DFT results

Q: What does HSE give for a 2D sheet of CrTe$_2$?
A: The highest spin magnetic moment among all atomic sites is 3.158 μB.

Task: estimate the EV93 result for W$_5$Se$_6$Te$_4$ (space group #164).
Answer: computed energy gap 0.00 eV

Task: estimate the DFT-LDA result for MoRu2Ni (space group P4/mmm).
Answer: density of states N(E) averaged over approximately E$_F$ ± 0.2 eV 0.678 states/eV per atom and avg. Fermi velocity v$_F$ 4.587 10⁵ m/s

Q: What does r2SCAN0 give for monoclinic Cu2SiS3 (space group Cc) (at 5 GPa)?
A: The computed minimum direct band gap is 3.733 eV.
Experimentally, Cu2SiS3 (Cc) at ambient pressure has a band gap of 2.56 eV (powder).